DFT results

Q: What does r2SCAN give for 15R-ZnS [R3m] (+1.6% biaxial strain in the (0001) plane)?
A: The total (electronic + ionic) dielectric constant is 8.7.
In experiments on unstrained ZnS (F-43m), the static permittivity is 8.9 (300 K, oscillator fit to infrared reflectivity).

Q: What does QSGW give for LiGaS2 [I-42d]?
A: The calculated minimum direct energy gap is 5.372 eV.
In the lab, LiGaS2 (Pna21) shows a band gap of 4.15 eV.

Task: estimate the HSE06 result for In2Al5Sb4As3 [R3m] (at 2 GPa).
Answer: atomic volume 27.2 Å^3/atom

Q: What does PBEsol give for Cu3NbSe2Te2 [Cmm2]?
A: The calculated bandgap is 0.92 eV.

Q: What does r2SCAN give for Sr2CuSi [Amm2]?
A: The electrical resistivity at 300 K is 49.6 μΩ cm.

Task: estimate the MACE-MPA-0 (machine-learned potential) result for CsRbMg2Bi2 [P4mm].
Answer: atomic volume 38.4 Å^3/atom

Task: estimate the PBEsol result for In3Ga2PAs4 [Imm2] (remark: without LO-TO splitting).
Answer: maximum zone-center phonon frequency (no LO-TO splitting) 320 cm⁻¹

Q: What does r2SCAN give for BaFCl [P-6m2] (remark: without LO-TO splitting)?
A: The maximum zone-center phonon frequency (no LO-TO splitting) is 280 cm⁻¹.

Task: estimate the TM result for WC-type ZrTe.
Answer: average DOS within approximately ±0.2 eV of the Fermi level 0.143 states/eV per atom

Q: What does LDA+SOC give for V2Ta3 [R-3m] (on the lattice of V2Mo3)?
A: The average DOS within approximately ±0.2 eV of the Fermi level is 1.302 states/eV per atom.

Q: What does r2SCAN give for Ba4SiGeO4Se4 [Pm] (remark: doubtful)?
A: The reciprocal of the direction-averaged inverse hole effective mass is 0.921 m_e.

Q: What does PBEsol+U give for NiF3 [Pm-3m]?
A: The atomic volume is 12.5 Å^3/atom.

Task: estimate the PBEsol result for HfMo2NbN4 [Pmm2].
Answer: incompressibility 337 GPa

Q: What does r²SCAN+D3(BJ) give for HfSnPtSe6 [R3] (+2.4% biaxial strain in the (0001) plane, other dimensions held)?
A: The avg. NN distance rNN is 2.580 Å, the minimum distance from Pt to its nearest neighbors is 2.541 Å and the longest Pt–X distance (X = first-shell neighbor) is 2.541 Å.

Task: estimate the r2SCAN result for wolframite-type MgMoO4 (at 2 GPa).
Answer: lattice parameter along the a axis 4.668 Å, cell parameter along the b axis 5.669 Å, lattice parameter c 4.867 Å, density ρ 4.750 g/cm³, avg. NN distance rNN 1.851 Å and minimum distance from Mo to its nearest neighbors 1.775 Å

Q: What does r2SCAN give for AgCu2Al [I-4m2]?
A: The bulk resistivity × MFP, basal plane is 7.780 10⁻¹⁶ Ω m² and the ρ × λ parallel to the c axis is 8.791 10⁻¹⁶ Ω m².

Q: What does r2SCAN give for LaNiAl3 [I4mm]?
A: The average DOS within approximately ±0.2 eV of the Fermi level is 0.533 states/eV per atom, the intraband plasma frequency ωp (isotropic average) is 4.486 eV, the in-plane Drude plasma frequency is 4.607 eV, the c-axis Drude plasma frequency is 4.231 eV, the ρ × λ (directional average) is 13.52 10⁻¹⁶ Ω m² and the bulk resistivity × MFP, basal plane is 13.10 10⁻¹⁶ Ω m².

Task: estimate the PET-MAD-S 1.6 (machine-learned potential) result for RaSrSeTe [R3m].
Answer: incompressibility 34 GPa

Task: estimate the HSE06 result for V2NbMoC3 [R3m].
Answer: atomic volume 10.6 Å^3/atom

Q: What does PBEsol give for KCdP [P63/mmc]?
A: The incompressibility is 33 GPa.

Task: estimate the HSE06 result for BaAg2Sn2 [I4/mmm] (remark: without LO-TO splitting).
Answer: maximum zone-center phonon frequency (no LO-TO splitting) 159 cm⁻¹

Task: estimate the r2SCAN result for TaWRu6 [P4/mmm].
Answer: atomic volume 14.3 Å^3/atom

Q: What does HSE06 give for Ag2H6As2IBr [Pm]?
A: The calculated minimum direct energy gap is 3.100 eV.

Task: estimate the r2SCAN result for KO [P63/mmc].
Answer: calculated bandgap 2.84 eV